First-principles data

rock-salt silver monochloride (Fm-3m), ε_biax = +0.8% in the (111) plane by MACE-MPA-0 (machine-learned potential) (remark: without LO-TO splitting) => highest phonon wavenumber at q = 0 (without LO–TO splitting) 87 cm-1 [measured: unstrained AgCl (Fm-3m): highest zone-centre phonon 105 cm⁻¹ (290 K, far-infrared reflection)]
Li3Zn (Fm-3m) by GGA-PBEsol => density of electronic states g(E) within roughly 0.2 eV on either side of the Fermi level 0.454 states/eV per atom, Fermi velocity averaged over the Fermi surface 7.434 10⁵ m/s, Hill shear modulus 9.38 GPa, Young's modulus E in the Hill approximation 25.04 GPa, elastic constant C11 28.07 GPa, elastic constant C12 23.77 GPa
Cu2AuAg (Pmm2), ε_biax = -1% in the (001) plane by GGA-PBEsol => volume 14.2 Å³/atom
In3PAsSb (Cm) by SevenNet-0 (machine-learned potential) => elastic Debye temperature θ_D 181.4 K
PbGeO2Te (I4mm) by r²SCAN+rVV10 (remark: doubtful: it relaxed to a cell whose proportions differ from the given one's by over 8%) => computed energy gap 0.00 eV
Ta3Mo5 (Pmmm), -3% biaxial strain in the (010) plane by GGA-PBEsol => density of electronic states g(E) within roughly 0.2 eV on either side of the Fermi level 0.506 states/eV per atom, strain energy E_s 38.28 meV per atom, average in-plane stress (tensile positive) -13.22 GPa
beta-trisilicon tetranitride (P63/m) by BLYP => computed energy gap 4.44 eV [measured: Si3N4 (amorphous): band gap 5.0 eV (298 K)]
TaVMoO8 (Cm) by WC (remark: doubtful: it includes the strain energy of another functional's geometry) => formation energy from the elements -2.39 eV atom⁻¹